First-principles data

chalcostibite copper antimony disulphide by HSE06 => calculated least direct gap 1.60 eV; vs experiment: smallest direct gap 1.41 eV (orthorhombic chalcostibite, powder, UV-VIS-NIR diffuse reflectance)
Rb2AuInI6 [Cm] by HSE06 => calculated least direct gap 2.26 eV
AgFe(SO4)2 [C2/m] by r²SCAN => calculated least direct gap 0.94 eV
TlBiCdF6 [P-6] by HSE06 => calculated least direct gap 4.06 eV, density 7.99 g/cm³, energy above competing phases 54 meV/atom
Cs2NaMoF6 [P-6m2] by r²SCAN => calculated least direct gap 2.78 eV
TbHO [Pnma] by HSE06 (remark: 4f levels left out) => calculated least direct gap 4.63 eV
LiCdGaF6 [P-31c] by r²SCAN => calculated least direct gap 5.44 eV
Sm2SnS5 [Pbam] by HSE06 (remark: 4f levels left out) => calculated least direct gap 0.82 eV